{"formula": "Be2Ge2AsP3", "sg": "C2", "case": "holes", "xc": "HSE06 with spin–orbit coupling", "S (900 K, doping 1e+18 cm⁻³) [μV/K]": 642, "S (900 K, doping 1e+19 cm⁻³) [μV/K]": 445, "S (900 K, doping 1e+20 cm⁻³) [μV/K]": 257, "S (900 K, doping 1e+21 cm⁻³) [μV/K]": 104}
{"formula": "B13C2", "sg": "R-3m", "xc": "DFT (r2SCAN)", "highest phonon frequency ω_max [1/cm]": 1573, "average phonon frequency [1/cm]": 694, "Debye temperature from the mean phonon frequency [K]": 1332, "largest gap in the vibrational density of states (VDOS) [1/cm]": 506, "zero-point vibrational energy [meV/atom]": 129.1, "specific heat c_v at 298 K [kJ/(kg K)]": 1.03}
{"formula": "RhZnY2O6", "sg": "P2_1/c", "xc": "hybrid DFT (HSE06)", "electronic dielectric constant": 5.55, "refractive index n": 2.36, "optical anisotropy Δn": 0.113, "below-bandgap Fresnel reflectance": 0.163, "electronic polarizability [Å³ per formula unit]": 16.4}
{"formula": "Bi2Ca2O2S3", "sg": "C2/m", "case": "holes", "xc": "HSE06 with spin–orbit coupling", "S (600 K, doping 1e+18 cm⁻³) [μV/K]": 579, "S (600 K, doping 1e+19 cm⁻³) [μV/K]": 382, "S (600 K, doping 1e+20 cm⁻³) [μV/K]": 195, "S (600 K, doping 1e+21 cm⁻³) [μV/K]": 78}
{"formula": "V2Ba2O7", "sg": "P-1", "xc": "DFT (r2SCAN)", "static dielectric constant κ": 10, "experiment": "static permittivity = 10.1 (polycrystal, microwave dielectric measurement)"}
{"formula": "Pd2BiO4", "sg": "P-1", "case": "holes", "xc": "HSE06 with spin–orbit coupling", "S (300 K, doping 1e+18 cm⁻³) [μV/K]": 682, "S (300 K, doping 1e+19 cm⁻³) [μV/K]": 484, "S (300 K, doping 1e+20 cm⁻³) [μV/K]": 288, "S (300 K, doping 1e+21 cm⁻³) [μV/K]": 92}
{"formula": "AgLuSi", "sg": "P-62m", "case": "XPS Lu 4d signal, reference: lutetium, in space group 194", "xc": "DFT (r2SCAN)", "core-level shift (CLS) [eV]": 0.42, "initial-state contribution to the core-level shift [eV]": 0.16, "relaxation contribution to the binding energy shift [eV]": 0.26}
{"formula": "Al3Li4Ge3O12Cl", "sg": "P-43n", "case": "at 600 K", "xc": "DFT (r2SCAN)", "frequency at 50% cumulative lattice thermal conductivity for 100 nm grains [1/cm]": 60, "frequency at 90% cumulative lattice thermal conductivity for 100 nm grains [1/cm]": 128}
{"formula": "Mg3AsN", "sg": "P4/mbm", "xc": "DFT (r2SCAN)", "static dielectric constant κ": 29}
{"formula": "Cu3PS4", "sg": "Pmn21", "xc": "DFT (r2SCAN)", "elastic constant C11 [GPa]": 134, "elastic constant C12 [GPa]": 66.6, "elastic constant C13 [GPa]": 50.2, "elastic constant C22 [GPa]": 138, "elastic constant C23 [GPa]": 54.3, "elastic constant C33 [GPa]": 181}
{"formula": "LiZnP", "sg": "F-43m", "xc": "DFT (r2SCAN)", "E_form [eV/atom]": -0.7}
{"formula": "BaMnSi2S6", "sg": "C2/c", "xc": "DFT (r2SCAN)", "specific heat c_v at 298 K [kJ/(kg K)]": 0.493}